DFT results

| Compound | Symmetry | Case | Functional | Remark | Mean atomic volume [Å³ per atom] | measured |
|---|---|---|---|---|---|---|
| Mn2AlGa2 | Cmmm, orthorhombic | - | MACE-MPA-0 (machine-learned potential) | - | 14.2 | - |
| Be3Zn3S4Se2 | Cm, monoclinic | +1% uniaxial strain along [001] | GGA-PBE | - | 18.3 | - |
| CuNi2Sn | Fm-3m, cubic | - | GGA-PBEsol | - | 12.8 | volume = 13.05 Å³/atom (diffraction) |
| CdZnSSe | P3m1, trigonal | -3% biaxial strain in the (0001) plane | PET-OMAD-S (machine-learned potential) | - | 22.5 | - |
| ordered Sn0.5Si0.5O2 | P2_1, monoclinic | -0.5% biaxial strain in the (010) plane | rigid-ion Morse (force field) | doubtful: it relaxed to a cell whose proportions differ from the given one's by over 8% | 14.4 | - |
| TlSbO3 | R-3, rhombohedral | - | MACE-MPA-0 (machine-learned potential) | doubtful: it relaxed to a cell whose proportions differ from the given one's by over 8% | 20.1 | TlSbO3 (P6322): volume = 17.40 Å³/atom (diffraction) |
| Ge5Sn | I-4m2, tetragonal | - | GGA-PBEsol | - | 24.8 | - |
| Mg2HgZnSe4 | P4mm, tetragonal | - | MACE-MPA-0 (machine-learned potential) | doubtful: it relaxed to a cell whose proportions differ from the given one's by over 8% | 23.1 | - |
| W2SeTe3 | P-3m1 | - | rev-vdW-DF2 | - | 24.2 | - |
| AgLiTaNbO6 | R3, rhombohedral | - | GGA-PBEsol | - | 12.1 | - |
| W3Al | Immm, orthorhombic | +3.6% uniaxial strain along [001] | r2SCAN+rVV10 | - | 15.7 | - |
| Hf5MoC4 | P-3m1, trigonal | - | GGA-PBEsol | - | 14.4 | - |
| InBr | Cmcm, orthorhombic | - | r²SCAN | - | 32.5 | volume = 32.67 Å³/atom (diffraction) |
| wurtzite InSb | - | -2% biaxial strain in the (0001) plane | GGA-PBEsol | - | 33.5 | unstrained InSb (F-43m): volume = 34.12 Å³/atom (diffraction) |
| SnSiNSb | P3m1, trigonal | at 4 GPa | LDA | - | 21.6 | - |
| Sr2SnTiO6 | P4/mmm, tetragonal | - | GGA-PBEsol | - | 12.6 | - |
| Nb2CN | Pmmn, orthorhombic | +1% uniaxial strain along [001] | GGA-PBEsol | - | 10.8 | - |
| Ba4Bi3 | I-43d, cubic | -1.5% biaxial strain in the (111) plane | r²SCAN | - | 42.7 | unstrained Ba4Bi3 (I-43d): volume = 41.94 Å³/atom (diffraction) |
| ordered Mg0.75Hg0.25O | Cmmm, orthorhombic | -0.75% biaxial strain in the (100) plane | GGA-PBE | - | 11.0 | - |
| ordered Ge0.625Si0.375 | Cm, monoclinic | +2% biaxial strain in the (001) plane | Tersoff (force field) | - | 22.2 | - |
| ordered Mg0.25Zn0.75S | P3m1, trigonal | - | GGA-PBE | - | 21.3 | - |
| In3AlNSb3 | Pmm2, orthorhombic | - | GGA-PBE | - | 28.8 | - |
| In6AlP5As2 | I4mm, tetragonal | - | PET-OMAD-S (machine-learned potential) | - | 20.8 | - |
| SrHgPBr | Pmm2, orthorhombic | +2% uniaxial strain along [001] | r²SCAN | - | 31.4 | - |